Calculated properties

hexagonal VB2 / MACE-MPA-0 (machine-learned potential) / V/N 8 Å3/atom [expt.: volume = 7.82 Å³/atom (diffraction)]
HfZrC (hafnium zirconium carbide) (R3m) / PET-OMAD-S (machine-learned potential) / V/N 17 Å3/atom
Li2CN2 (I4/mmm), [001] axis strained uniaxially by -1% / HSE06@PBE / theoretical minimum direct band gap 4.816 eV
ZrNb2B6 (zirconium niobium boride) (R-3m) / DFT-PBEsol / mass per unit volume 6.713 g cm⁻³ / mean distance to the closest neighbouring atom 2.010 Å / a-axis lattice constant 5.395 Å / c-axis lattice parameter 10.06 Å / mean interatomic distance between zirconium and its 12 nearest neighbouring atoms 2.463 Å / mean interatomic distance between niobium and its 12 nearest neighbouring atoms 2.458 Å
CsCl-type ScCu / optB88-vdW / V/N 17 Å3/atom [expt.: volume = 17.26 Å³/atom (diffraction)]
rock salt YSe, (001) plane strained biaxially by +2% / DFT-PBEsol / V/N 24 Å3/atom [expt.: unstrained YSe (Fm-3m): volume = 23.76 Å³/atom (diffraction)]
ScYGaN3 (scandium yttrium gallium nitride) (P3m1) / PET-OMat-S+D3(BJ) (machine-learned potential) / frequency of the lowest Γ-point optical mode (negative values denote imaginary frequencies) 90.15 cm^-1
CuBaAs (P-6m2) / SevenNet-0 (machine-learned potential) / G_VRH 21.76 GPa / polycrystalline Young's modulus (Hill) 56.85 GPa / single-crystal elastic constant C11 91.07 GPa / single-crystal elastic constant C12 42.23 GPa / single-crystal elastic constant C13 27.42 GPa / single-crystal elastic constant C33 71.01 GPa
hexagonal ZnSe / RPBE / V/N 25 Å3/atom [expt.: volume = 22.39 Å³/atom (diffraction)]
GaBAs2 (R-3m) / PET-OMat-S (machine-learned potential) / V/N 16 Å3/atom
ScGe (Cmcm) / PW91 (remark: doubtful) / average Fermi velocity 4.416 10⁵ m/s
CsCl-type LiAg (Pm-3m) / DFT-PBEsol (remark: without LO-TO splitting) / highest optical phonon frequency at Γ 342 cm^-1
Nb-Mo compound NbMo2 (I4/mmm) / DFT-PBEsol / V/N 16 Å3/atom
VNbC (vanadium niobium carbide) (P3m1) / AM05 / V/N 12 Å3/atom
cubic GaAs / DFT (r2SCAN) / V/N 23 Å3/atom [expt.: volume = 22.59 Å³/atom (diffraction)]
Nb-Cu compound NbCu (P63/mmc) / DFT-PBEsol / direction-averaged Drude plasma frequency 2.888 eV / Drude ħω_p (ab-plane component) 2.977 eV / unscreened plasma frequency along c 2.700 eV / mean ρ0 × λ over crystal directions 23.06 10⁻¹⁶ Ω m² / in-plane ρ0 × λ (⊥ c) 22.23 10⁻¹⁶ Ω m² / out-of-plane (c-axis) ρλ product 24.91 10⁻¹⁶ Ω m²